Calculated properties

Calculations on HgZnSe2 (space group P3m1) (+2% uniaxial strain along [0001]) with Stillinger-Weber (force field) yield a strain energy Es of 2.047 meV/atom and an axial stress under uniaxial loading (tensile positive) of 1.327 GPa.

With PBEsol, we obtain for Zr₂Ag (space group I4/mmm) (under 6 GPa) a density of states within about 0.2 eV of the Fermi energy of 0.705 states/eV per atom, an average band velocity magnitude at EF of 4.062 10⁵ m/s, an orientationally averaged unscreened plasma frequency of 4.584 eV, an ab-plane unscreened plasma frequency of 4.421 eV, a c-axis Drude plasma frequency of 4.893 eV and a direction-averaged resistivity scaling figure of merit (ρ0λ) of 11.93 10⁻¹⁶ Ω m².

With PET-OMAD-S (machine-learned potential), we obtain for HfTaC₂ (space group P4/mmm) (under 15 GPa) a lowest zone-center optical phonon frequency (negative if imaginary) of 162.1 cm-1.

Calculations on Sn₂Si₂CGe₃ (space group Amm2) (under uniaxial strain of +1.5% in the [010] direction) with SevenNet-l3i5 (machine-learned potential) (remark: doubtful: it relaxed to a cell whose proportions differ from the given one's by over 8%) yield a strain energy Es of 0.628 meV/atom and an axial stress under uniaxial loading (tensile positive) of 0.608 GPa.

Calculations on LaYSc₂O₆ (space group Cm) (under uniaxial strain of +1.5% in the [100] direction) with LDA yield a calculated Eg of 3.23 eV.

Calculations on MgCdAl₄O₈ (space group F4̄3m) with SevenNet-0 (machine-learned potential) yield a ΔHf of -2.72 eV/atom.

With HSE03, we obtain for Cr₂F₅ (space group C2/c) (ferromagnetically ordered) a calculated Eg of 1.86 eV.

Calculations on InAl₅N₃As₃ (space group P3m1) with rSCAN yield a calculated Eg of 0.00 eV.

With PBE+D3(BJ), we obtain for 1T-TiSe₂ a mean atomic volume of 20.5 A^3/atom. Experimentally, it has a volume of 21.60 Å³/atom (diffraction).

Calculations on CdHgSTe (space group R3m) (at 1 GPa) with PBE yield a calculated Eg of 0.00 eV.

With r2SCAN, we obtain for IrCo2Ga3 (space group P4/mmm) a net magnetic moment μ of 0.21 μB/atom.

Calculations on Zr₂GeO₆ (space group P3̄m1) with PBE yield a ΔHf of -2.51 eV/atom.

With LDA, we obtain for KLaZr₂O₆ (space group P4/mmm) (under 10 GPa) a mean atomic volume of 12.8 A^3/atom.

Calculations on SrPb₃ (space group Pm3̄m) with SCAN yield a density of states within about 0.2 eV of the Fermi energy of 0.331 states/eV per atom.

With PBE, we obtain for vacancy-ordered double perovskite Rb₂SeBr₆ (space group Fm3̄m) a mean atomic volume of 35.5 A^3/atom.

Calculations on TiO₂(B) (biaxial ε∥ = +2.4%, (010) plane) with PBEsol yield an electron effective mass m* of 1.89 m_0. In experiments on unstrained TiO2 (anatase, I41/amd), the electron mass is 1 m_e (single crystal).

Calculations on ZrP₂ (space group Pnma) (under uniaxial strain of -1% in the [010] direction) with LDA (remark: doubtful: the average over energy may be far from the value at the Fermi level itself, and can even change the other way) yield a density of states within about 0.4 eV of the Fermi energy of 0.179 states/eV per atom.

With PBE, we obtain for Pt₂PdNiSi₄ (space group Pm) a lattice constant a of 5.529 Å, a b of 3.524 Å, a unit-cell parameter c of 5.967 Å, a crystallographic density Dx of 9.535 g/cc, an average distance from each atom to its closest neighbor of 2.395 Å and a β angle of the conventional unit cell of 90.29 degrees.

Calculations on TiGeSi (space group P2) with r2SCAN+rVV10 yield a mean atomic volume of 14.8 A^3/atom.

Calculations on Ga3Pb2S2 (space group R-3m) with PBE yield a density of states within about 0.2 eV of the Fermi energy of 0.553 states/eV per atom.

Calculations on VSnS4 (space group Cmmm) with PBEsol yield a density of states within about 0.2 eV of the Fermi energy of 0.405 states/eV per atom, a spin polarization P close to the Fermi level of 65.64 % and a largest on-site spin moment of 1.079 Bohr magnetons.

With PBEsol, we obtain for Ta₈N₅ (space group P4/mmm) a density of states within about 0.4 eV of the Fermi energy of 0.525 states/eV per atom.

With LDA, we obtain for HfMoCN (space group P3m1) a density of states within about 0.2 eV of the Fermi energy of 0.353 states/eV per atom and an average band velocity magnitude at EF of 3.608 10⁵ m/s.

With r2SCAN+rVV10, we obtain for PdMnSb (space group F4̄3m) (lattice fixed to that of NiMnSb) a density of states within about 0.2 eV of the Fermi energy of 0.239 states/eV per atom, an average band velocity magnitude at EF of 9.254 10⁵ m/s, a spin polarization P close to the Fermi level of 53.56 % and a largest on-site spin moment of 3.968 Bohr magnetons. In the lab, unstrained PdMnSb (half-Heusler, F-43m) shows an ordered moment of 3.95 μB (for Mn, spin moment only, XMCD sum rules).

Calculations on TiCu (space group R3̄m) with r2SCAN yield a density of states within about 0.2 eV of the Fermi energy of 1.056 states/eV per atom and an average band velocity magnitude at EF of 3.638 10⁵ m/s.

Calculations on TaNbO5 (space group Pm) with LDA yield a mean atomic volume of 13.4 A^3/atom.

Calculations on In₅Al₂PAs₆ (space group Imm2) with LAK yield an orientationally averaged effective hole mass (harmonic average) of 0.199 m_0.

With PBE, we obtain for 2H-ScCuO₂ (space group P6₃/mmc) ((0001) biaxial strain, ε∥ = +1.6%, ε⊥ = 0) (remark: without LO-TO splitting) a highest optical phonon frequency at Γ of 691 cm-1.

With PBEsol, we obtain for Zn₂SSe (space group P4̄m2) (under uniaxial strain of -1.5% in the [100] direction) a mean atomic volume of 20.6 A^3/atom.

Calculations on tetragonal rutile SnO₂ ([100], [001] shear strain component = +0.75%) with PBE+D3(BJ) yield a calculated minimum vertical band gap of 0.205 eV. Experimentally, unstrained SnO2 (rutile, P42/mnm) has a band gap of 3.8 eV (powder, UV-vis-NIR diffuse reflectance).

Calculations on rock-salt AgBr (space group Fm3̄m) with PBEsol yield an orientationally averaged effective hole mass (harmonic average) of 0.495 m_0. In experiments on it, the hole mass is 1.11 m_e (weighted average).

With r2SCAN, we obtain for HfWO₅ (space group Pmm2) (biaxial ε∥ = +2%, (001) plane) a distance from O to its farthest first-shell neighbor of 2.176 Å and a strain component in the direction normal to (001) of -0.658 %.